Simulation summary

Measurements on BiTaO4 (phase not stated) find a static permittivity of 43.5 (ceramic, microwave frequency).
Task: estimate the r²SCAN result for α-BiTaO4.
Answer: static relative permittivity 57.5

Task: estimate the PBEsol result for Ni2GaO4 [Fd-3m].
Answer: area-averaged γ of the equilibrium crystal shape (ECS) 1.251 J m-2, Wulff shape flatness 1, Wulff shape elongation 1, sphericity Ψ of the equilibrium particle shape 0.95 and energy of formation for a particle 5 nanometres in size -1.075 eV atom⁻¹

Task: estimate the r²SCAN result for a neutral Zn vacancy in Ca2Pt4Zn3 [Cmce].
Answer: vacancy-induced change in total magnetic moment 0.00 Bohr magnetons

As measured, NaBiF6 (R-3) has a volume of 16.36 Å³/atom (diffraction).
Task: estimate the r²SCAN+rVV10 result for NaBiF6 [R-3].
Answer: cell volume per atom 14.7 Å3/atom